With DFT (r2SCAN), we obtain for K6MgCl8 (space group No. 139) a formation energy of -2.20 eV per atom.
With DFT (r2SCAN), we obtain for Si(BO3)F (space group R3) a density of 1.88 g/cm³, an energy above competing phases of 34 meV/atom and a cohesive energy of 6.25 eV/atom.
With r²SCAN, Reuss's bound at 300 K, we obtain for MgCo2O4 (space group P4122) a Reuss bulk modulus at 300 K by r2SCAN of 193.3 GPa.
With an independent-particle absorption spectrum (r²SCAN+rVV10, shifted to HSE06's gap), we obtain for RbKTe2 (space group Pbam) a calculated height of the onset of absorption above the band gap of 0.40 eV, a birefringence at 589 nm of 0.701 and a refractive index at 589 nm of 2.48.
Experimentally, Al2SiO5 (Pnma) has a band gap of 9.1 eV (single crystal, XPS valence edge plus core-level electron energy loss onset). With DFT (r2SCAN), we obtain for sillimanite (Al2SiO5) (space group Pnma) a calculated band gap of 5.96 eV.
With r²SCANh, we obtain for ZnBe2N2 (space group I4/mmm) a calculated least direct gap of 3.93 eV, a density of 3.69 g/cm³ and an energy above competing phases of 38 meV/atom.
With DFT (r2SCAN), we obtain for Nb9Bi (space group No. 123) a bulk modulus of 164 GPa.
Calculations on Li2Ba3Zr(PO4)4 (space group No. 143) with DFT (r2SCAN) yield a volume of 14.4 Å³ per atom.
With derived from AMSET without the carriers' screening of phonons (r²SCAN's bands fitted to HSE06's, with spin-orbit coupling), and from the phonons' Boltzmann equation (r²SCAN+rVV10), we obtain for AgCd2InS4 (space group No. 8) a peak figure of merit with electrons at 300 K for the calculated lattice of 0.06.
With DFT (r2SCAN), we obtain for LiVS2 (space group No. 194) a shear modulus of 52 GPa and a Young's modulus of 122 GPa.
With a learned potential, at 300 K with vibrations, on a structure that the potential relaxed and DFT didn't, we obtain for Sc3Al (space group No. 194) a volume at 300 K with vibrations by a learned potential of 21.86 Å³ per atom.
With DFT (r2SCAN), we obtain for Sr6YAl(BO3)6 (space group R-3) a volume of 12.1 Å³ per atom.